DFT results

## Sn5O2(PO4)2 [P-1]
DFT-r2SCAN results
remark: without LO-TO splitting
highest-frequency Γ mode without LO–TO splitting: 1087 1/cm

## SrYAgTe2S [Cmcm, orthorhombic]
r2SCAN+rVV10 results
remark: without LO-TO splitting
highest-frequency Γ mode without LO–TO splitting: 240 1/cm

## AuCr3O8 [C2/m, monoclinic]
r2SCAN+U results
remark: without LO-TO splitting
highest-frequency Γ mode without LO–TO splitting: 973 1/cm

## InTeBr [P2_1/c, monoclinic]
r2SCAN+rVV10 results
remark: without LO-TO splitting
highest-frequency Γ mode without LO–TO splitting: 213 1/cm

## Ba2FeF6 [Cmce, orthorhombic]
r2SCAN+U results
remark: without LO-TO splitting
highest-frequency Γ mode without LO–TO splitting: 478 1/cm

## NaTlSO4 [P31c, trigonal]
DFT-r2SCAN results
remark: has imaginary modes; without LO-TO splitting
highest-frequency Γ mode without LO–TO splitting: 1135 1/cm

## CuAuIn2S4 [Fmm2]
DFT-r2SCAN results
remark: without LO-TO splitting
highest-frequency Γ mode without LO–TO splitting: 352 1/cm

## NiPtGeO6 [P-31c, trigonal]
r2SCAN+U results
remark: without LO-TO splitting
highest-frequency Γ mode without LO–TO splitting: 668 1/cm

## CrAsSe3 [Pnma, orthorhombic]
r2SCAN+rVV10 results
remark: without LO-TO splitting
highest-frequency Γ mode without LO–TO splitting: 288 1/cm

## CaZrO3 [Cmcm, orthorhombic]
DFT-r2SCAN results
remark: without LO-TO splitting
highest-frequency Γ mode without LO–TO splitting: 719 1/cm

## EuCuSb [P63/mmc]
DFT-r2SCAN results
remark: without LO-TO splitting
highest-frequency Γ mode without LO–TO splitting: 196 1/cm

## Yb2Sn2O7 pyrochlore
DFT-r2SCAN results
remark: without LO-TO splitting
highest-frequency Γ mode without LO–TO splitting: 757 1/cm

## Na2LiAlH6 [Fm-3m]
DFT-r2SCAN results
remark: has imaginary modes; without LO-TO splitting
highest-frequency Γ mode without LO–TO splitting: 1702 1/cm

## Na2PdS2 [Cmc2_1, orthorhombic]
DFT-r2SCAN results
remark: without LO-TO splitting
highest-frequency Γ mode without LO–TO splitting: 330 1/cm

## AgNb3O8 [Ibam, orthorhombic]
DFT-r2SCAN results
remark: without LO-TO splitting
highest-frequency Γ mode without LO–TO splitting: 835 1/cm

## SrRuTeO6 [P312, trigonal]
DFT-r2SCAN results
remark: without LO-TO splitting
highest-frequency Γ mode without LO–TO splitting: 672 1/cm

## Rb2MnSe2 [Ibam, orthorhombic]
r2SCAN+rVV10 results
remark: without LO-TO splitting
highest-frequency Γ mode without LO–TO splitting: 231 1/cm

## LiAgMnI4 [I-4, tetragonal]
r2SCAN+U+rVV10 results
remark: without LO-TO splitting
highest-frequency Γ mode without LO–TO splitting: 305 1/cm

## TiF4 [Pnma, orthorhombic]
r2SCAN+rVV10 results
remark: without LO-TO splitting
highest-frequency Γ mode without LO–TO splitting: 836 1/cm

## CaBi2O4 [Imma, orthorhombic]
DFT-r2SCAN results
remark: has imaginary modes; without LO-TO splitting
highest-frequency Γ mode without LO–TO splitting: 529 1/cm

## chalcopyrite InAlAs2 [I-42d]
r2SCAN+rVV10 results
remark: without LO-TO splitting
highest-frequency Γ mode without LO–TO splitting: 360 1/cm

## TaO(PO4) [Cc]
DFT-r2SCAN results
remark: without LO-TO splitting
highest-frequency Γ mode without LO–TO splitting: 1171 1/cm

## orthorhombic BaF2
DFT-r2SCAN results
remark: without LO-TO splitting
highest-frequency Γ mode without LO–TO splitting: 338 1/cm
experiment: BaF2 (fluorite, Fm-3m): highest zone-centre phonon = 240.9 cm⁻¹ (single crystal, 300 K, Raman spectroscopy)

## KLaP4O12 [P2_1, monoclinic]
DFT-r2SCAN results
remark: without LO-TO splitting
highest-frequency Γ mode without LO–TO splitting: 1321 1/cm

## Ba3Sc(CO3)F7 [Cmcm, orthorhombic]
DFT-r2SCAN results
remark: has imaginary modes; without LO-TO splitting
highest-frequency Γ mode without LO–TO splitting: 1573 1/cm

## Ce3CoAlS7 [P6_3, hexagonal]
PBEsol+U results
remark: without LO-TO splitting
highest-frequency Γ mode without LO–TO splitting: 471 1/cm

## SnP3O9 [P312, trigonal]
DFT-r2SCAN results
remark: without LO-TO splitting
highest-frequency Γ mode without LO–TO splitting: 1356 1/cm

## Ba2CaBi2 [Cmc21]
r2SCAN+rVV10 results
remark: without LO-TO splitting
highest-frequency Γ mode without LO–TO splitting: 196 1/cm

## double perovskite Sr2YMoO6
r2SCAN+U results
remark: without LO-TO splitting
highest-frequency Γ mode without LO–TO splitting: 779 1/cm

## Th(NO3)2(OH)2·2H2O [C2/c, monoclinic]
r2SCAN+rVV10 results
remark: without LO-TO splitting
highest-frequency Γ mode without LO–TO splitting: 3656 1/cm

## Sc3CrO6 [R-3]
r2SCAN+U results
remark: without LO-TO splitting
highest-frequency Γ mode without LO–TO splitting: 698 1/cm

## CoNi7 [P-6m2, hexagonal]
DFT-r2SCAN results
remark: without LO-TO splitting
highest-frequency Γ mode without LO–TO splitting: 291 1/cm